Computed values

Crystal & Symmetry & System & Functional & V/N [Å3/atom] & lab value \\
\hline
YLiSe$_2$ & R$\bar{3}$m & - & PET-OMAD-S (machine-learned potential) & 22.2 & - \\
MnPd$_5$ & Cmmm & - & PBEsol & 14.4 & - \\
RuIr3 & Pm-3m & - & PET-OMAD-S (machine-learned potential) & 13.9 & - \\
SnSi5 & Imm2 & - & r2SCAN & 22.2 & - \\
Zn$_2$MgSrSi$_2$ & P$\bar{3}$m1 & - & optB86b-vdW & 19.9 & - \\
AlNiMnW & F$\bar{4}$3m & - & rev-vdW-DF2 & 12.7 & - \\
Cd$_2$Hg$_2$Se$_3$Te & Pm & - & LDA & 29.3 & - \\
BiBa$_2$SbO$_6$ & C2/m & +1% uniaxial strain along [100] & PET-OMat-S (machine-learned potential) & 16.3 & unstrained BiBa2SbO6 (C2/m): volume = 15.54 Å³/atom (diffraction) \\